According to DD-r²SCANH with spin-orbit coupling, HgPt$_2$I$_6$ (mercury platinum iodide) (No. 12) has a calculated band gap of 2.06 eV. At the HSE06 level, KInBr3 (P-3) shows a calculated band gap of 3.32 eV. At the DD-r²SCANH with spin-orbit coupling level, baddeleyite-type NbON (P21/c) shows a calculated band gap of 2.75 eV. As measured, NbON (P21/c) has a band gap of 2.1 eV (film). According to HSE06, bismuth uranate (Bi$_2$UO$_6$) (No. 164) has a calculated band gap of 2.94 eV. At the HSE06 level, bismuth tellurochloride (BiTeCl) (No. 156) shows a calculated band gap of 1.89 eV. Experimentally, BiTeCl (polar hexagonal layered, P63mc) has a band gap of 0.7 eV (optical spectroscopy). According to HSE06, Li7N2F (Cm) has a calculated band gap of 2.65 eV. At the r2SCAN level, Ba2LuPaO6 (I4/m) shows a calculated band gap of 3.62 eV. According to HSE06, Mg$_3$Nb$_2$O$_8$ (magnesium niobium oxide) (No. 64) has a calculated band gap of 6.25 eV. At the HSE06 level, TaZnO$_3$F (No. 4) shows a calculated band gap of 5.32 eV. At the HSE06 level, Cs$_2$Hg$_5$Cl$_{12}$ (cesium mercury chloride) (No. 12) shows a calculated band gap of 3.56 eV. At the PBE0 level, magnesite (magnesium carbonate) shows a calculated band gap of 7.97 eV. According to r2SCAN, beta-cristobalite aluminum phosphate (No. 216) has a calculated band gap of 6.04 eV. In the lab, AlPO4 (phase not stated) shows an optical gap of 8.1 eV. According to HSE06, ordered AgIn$_{0.5}$Al$_{0.5}$Te$_2$ (No. 82) has a calculated band gap of 1.52 eV. At the HSE06 level, germanium arsenide (GeAs) (No. 186) shows a calculated band gap of 0.00 eV. In experiments on GeAs (monoclinic layered, C2/m), the band gap is 0.8 eV (single crystal, 77 K, scanning tunnelling spectroscopy). At the PBE level, CsTlI4 (I-4) shows a calculated band gap of 1.67 eV. According to r2SCAN, V$_2$CrB$_6$ (vanadium chromium boride) (No. 191) (NM calculation) has a calculated band gap of 0.00 eV.